DFT results

At the PBE level, monoclinic Cu2PbO2 [C2/c] (-0.75% equibiaxial strain in (001)) shows a longest Cu–neighbour distance in the first coordination sphere of 1.878 Å and a strain along the (001) plane normal of 0.697 %.

At the HSE06@PBE level, rhombohedral NaLiNb2O6 [R3] shows a calculated bandgap energy of 5.14 eV.

At the PBE level, trigonal MgZn2S2Se [P3m1] (external pressure of 3 GPa) shows a mean atomic volume of 21.3 A^3/atom.

According to LDA, zinc-blende SiC (-0.5% axial strain in the [001] direction) has a hole effective mass m_h* harmonically averaged over directions of 0.492 mₑ. As measured, unstrained SiC (3C, F-43m) has a hole mass of 0.45 m_e.

According to CHGNet 0.3.0 (machine-learned potential), cubic perovskite PbSnO3 [Pm-3m] has a Voigt–Reuss–Hill shear modulus of 55.56 GPa, an isotropic Young's modulus in the Voigt–Reuss–Hill (VRH) scheme of 146.8 GPa, an elastic stiffness constant C11 of 229.3 GPa, an elastic stiffness constant C12 of 89.98 GPa, an elastic stiffness constant C44 of 47.73 GPa and a ν (Hill average) of 0.321.

At the PBE level, CrNbO4 [Cmcm] (remark: not the ground state; doubtful: it includes the strain energy of another functional's geometry) shows a formation energy per atom of -2.30 eV atom⁻¹.

According to PBEsol, K3TaNb2O9 [Cm] (+3% biaxial strain in the (001) plane, other dimensions held) has a strain energy per atom of 16.99 meV/atom and an average in-plane normal stress (+ tensile, − compressive) of 6.426 GPa.

According to WC, rock-salt TaC has a DOS near E_F (about ±0.2 eV) of 0.311 states/eV per atom, an average Fermi velocity of 9.718 10⁵ m/s, a Voigt–Reuss–Hill shear modulus of 227.1 GPa, an isotropic Young's modulus in the Voigt–Reuss–Hill (VRH) scheme of 558.1 GPa, an elastic stiffness constant C11 of 768.1 GPa and an elastic stiffness constant C12 of 130.5 GPa. In the lab, it shows a shear modulus of 220 GPa (B1, 300 K), a Young's modulus of 560 GPa, a C11 of 595 GPa (B1, single crystal, ultrasonics) and a C12 of 150 GPa (B1, single crystal, neutron data).

According to LDA, trigonal W2MoReS8 [P3m1] has a DOS near E_F (about ±0.4 eV) of 0.317 states/eV per atom.

At the LDA level, orthorhombic WMo3Te8 [Pmm2] (remark: doubtful) shows an electron effective mass m* of 0.50 mₑ.

At the PBE level, monoclinic In2GeSiO7 [Cm] shows a mean atomic volume of 12.8 A^3/atom.

According to r2SCAN, rutile HfO2 has a lowest q = 0 optical phonon frequency ν_opt (minus sign if imaginary) of 96.40 cm^-1.

According to r²SCAN+D3(BJ), rhombohedral Cd2SeTe [R3m] has a mean atomic volume of 31.3 A^3/atom.

At the PET-OMAD-S (machine-learned potential) level, monoclinic TaNbW2 [C2/m] (ordered, space group C2/m, 67% unlike pairs) shows a mean atomic volume of 16.5 A^3/atom.

According to r2SCAN, tetragonal LaTaO4 [P-4m2] has a hole effective mass m_h* harmonically averaged over directions of 7.554 mₑ.

According to MACE-MPA-0 (machine-learned potential), trigonal MgCu3O4 [P3m1] has a Voigt–Reuss–Hill shear modulus of 21.21 GPa, an isotropic Young's modulus in the Voigt–Reuss–Hill (VRH) scheme of 60.25 GPa, an elastic stiffness constant C11 of 166.4 GPa, an elastic stiffness constant C12 of 129.1 GPa, an elastic stiffness constant C13 of 99.39 GPa and an elastic stiffness constant C33 of 154.1 GPa.

At the r2SCAN level, cubic Al4SbAs3 [P-43m] (-0.75% equibiaxial strain in (001)) shows a mean atomic volume of 24.2 A^3/atom.

At the PBEsol level, trigonal MgZnO2 [P3m1] shows an incompressibility of 131 GPa.

At the PBEsol level, wurtzite AlN [P6_3mc] (uniaxial strain ∥ [0001]: +2%, transverse dimensions constant) (remark: without LO-TO splitting) shows a highest optical phonon frequency at Γ of 696 cm^-1. Experiment gives AlN (F-43m) a highest zone-centre phonon of 646 cm⁻¹ (film, infrared spectroscopic ellipsometry).

At the PET-OMat-S (machine-learned potential) level, beta-tin Ge [I41/amd] shows a Θ_D (elastic) of 341.4 K. When Ge (diamond structure, Fd-3m) is measured, the Debye temperature is 370 K (approximate value).

At the PBEsol level, a freestanding sheet of Bi4SSe5 shows an ionisation energy of 5.90 eV.

At the PBE level, monoclinic BaNCSCl [P2_1/m] (uniaxial strain ∥ [010]: +3%, transverse dimensions constant) shows a strain energy per atom of 2.401 meV/atom and a longitudinal stress in uniaxial tension (+) or compression (−) of 1.170 GPa.

According to LDA, trigonal Nb2Se3Te [P3m1] has a DOS near E_F (about ±0.2 eV) of 0.893 states/eV per atom.

At the r2SCAN level, a freestanding sheet of ZrPtS2Se2 (remark: doubtful) shows an ionisation energy of 5.76 eV.

At the rigid-ion Morse (force field) level, SnSi3O8 [C2] (-2% biaxial strain in the (001) plane) shows a mean atomic volume of 14.2 A^3/atom.

At the LDA level, monoclinic Ge4N4OS [Cm] (-2% equibiaxial strain in (001)) shows a cell parameter a of 5.590 Å, a b lattice parameter of 9.649 Å, a unit-cell edge length c of 5.096 Å, a density of 4.768 g cm⁻³, a mean nearest-neighbour (NN) spacing of 1.832 Å and a d_min(N–first shell) of 1.815 Å.

At the r2SCAN level, orthorhombic K2MnS2 [Ibam] (remark: not the ground state) shows a mean atomic volume of 27.3 A^3/atom. When it is measured, the volume is 27.06 Å³/atom (diffraction).

At the PBE level, tetragonal HfSiO4 [I-4m2] shows a mean atomic volume of 11.5 A^3/atom. When HfSiO4 (I41/amd) is measured, the volume is 10.73 Å³/atom (diffraction).

At the PBEsol level, monoclinic KCrAs2S7 [C2] (+2.4% (001) biaxial strain, out-of-plane dimension fixed) shows an electron effective mass m* of 0.36 mₑ.

According to PBEsol, monoclinic Rb3Bi2 [C2/c] (lattice fixed to that of Cs3Bi2) has a calculated bandgap energy of 0.00 eV.

According to MACE-MPA-0 (machine-learned potential), rhombohedral HfTi2Nb2N5 [R3m] has an incompressibility of 282 GPa.

At the PBEsol level, Zn2Sc3AlO8 [R-3m] (-1% biaxial strain in the (0001) plane) shows a cell parameter a of 6.040 Å, a unit-cell edge length c of 14.73 Å, a density of 4.503 g cm⁻³, a mean nearest-neighbour (NN) spacing of 1.979 Å, a d_min(Al–first shell) of 1.958 Å and a longest Al–neighbour distance in the first coordination sphere of 1.958 Å.